First-principles data

Within DFT-r2SCAN, InZr2N (R3m, no. 160) is found to have a computed band gap of 0.00 eV.
Within DFT-HSE06, Ga5In3P2As6 (R3m, no. 160) ((0001) biaxial strain, ε = -0.8%) is found to have a computed band gap of 0.67 eV.
delafossite CuGaO2 (R-3m) was studied in DFT (LDA), where its computed band gap equals 1.18 eV. Experiment gives it a band gap of 2.55 eV (powder, optical absorption).
Ga3In4P3As4 (R3m, no. 160) was studied in DFT-HSE06, where its computed band gap equals 0.69 eV.
In3GaP2Sb2 (Cm) was studied in B3PW91, where its computed band gap equals 0.64 eV.
Within HSE06@PBE, Ca2PI (R-3m, no. 166) is found to have a computed band gap of 2.43 eV.
Within B3LYP+SOC, cubic pyrochlore calcium pyrotantalate is found to have a computed band gap of 4.00 eV.
Within TPSSh, LiKTe (P-6m2, no. 187) (lattice fixed to that of KLiSe) is found to have a computed band gap of 2.88 eV.
MgNbCo2 (P4/mmm) was studied in DFT-r2SCAN, where its computed band gap equals 0.00 eV.
Cd3Sn2STe4 (R3m, no. 160) was studied in DSH, where its computed band gap equals 0.90 eV.
ZnCdMgSe3 (R3m, no. 160) was studied in DFT-HSE06, where its computed band gap equals 2.12 eV.
Within DFT-HSE06, MgTlSb (P4/nmm) is found to have a computed band gap of 0.48 eV.